DFT-r2SCAN gives hexagonal NaNbO6Rh2 in P6_3/m an E_f of -1.77 eV per atom. optB86b-vdW gives rhombohedral AlS4ScSeZn2 in R3m an E_f of -1.15 eV per atom. r²SCAN+rVV10 predicts that tetragonal MgO5SbSc in P4_2/mmc has an E_f of -2.44 eV per atom. r²SCAN+U gives triclinic Fe21Ga7O40 in P-1 an E_f of -1.77 eV per atom. DFT-r2SCAN predicts that TbZrVO6 in P-1 (no spin) has an E_f of -3.40 eV per atom. r²SCAN+rVV10 predicts that monoclinic Au3P2Y in Cm has an E_f of -0.59 eV per atom. r²SCAN+rVV10 predicts that tetragonal OsTe4Tm5 in I4/m has an E_f of -1.22 eV per atom. r²SCAN+rVV10 gives HfP2S6 in R3 an E_f of -0.79 eV per atom. DFT-HSE06 predicts that monoclinic Fe2O5P in C2/c has an E_f of -2.06 eV per atom. DFT-r2SCAN predicts that trigonal N4Nb3 in P-3 has an E_f of -1.17 eV per atom. r²SCAN+U gives monoclinic HfNi3O5 in P2_1/c an E_f of -2.07 eV per atom. DFT-r2SCAN predicts that trigonal Mo2O6Zn in P321 has an E_f of -1.94 eV per atom. DFT-r2SCAN gives monoclinic CuLa2O5Y in P2_1/m an E_f of -3.17 eV per atom. r²SCAN+rVV10 gives cubic GeTe in Fm-3m an E_f of -0.02 eV per atom. As measured, GeTe (R3m) has a formation enthalpy of -49.5 kJ/mol (powder, 298 K). r²SCAN+rVV10 gives hexagonal cobalt(II) telluride in P6_3/mmc an E_f of -0.06 eV per atom. Measurements on CoTe (P63/mmc) find a formation enthalpy of -38 kJ/mol (298 K). DFT-r2SCAN gives rhombohedral C34Ti21W28 in R3 an E_f of -0.56 eV per atom. r²SCAN+rVV10 predicts that orthorhombic Al2O6SnZn in Pna2_1 has an E_f of -2.55 eV per atom. DFT-r2SCAN gives tetragonal Ga3Ge5Zn2 in I4/mmm an E_f of 0.24 eV per atom. DFT-r2SCAN predicts that orthorhombic Co4GaMn2 in Immm has an E_f of -0.18 eV per atom. DFT-r2SCAN predicts that tetragonal Cu3InZn3 in P4/nmm has an E_f of -0.08 eV per atom. DFT-r2SCAN gives tetragonal BaFeSn in P4/nmm an E_f of -0.23 eV per atom. r²SCAN+U gives KV(HPO3)2 in Cmc21 an E_f of -2.10 eV per atom. r²SCAN+rVV10 gives NiScAlS4 in Imma an E_f of -1.35 eV per atom. DFT-r2SCAN predicts that tetragonal CrS4Sc2 in I4_1/amd has an E_f of -1.75 eV per atom.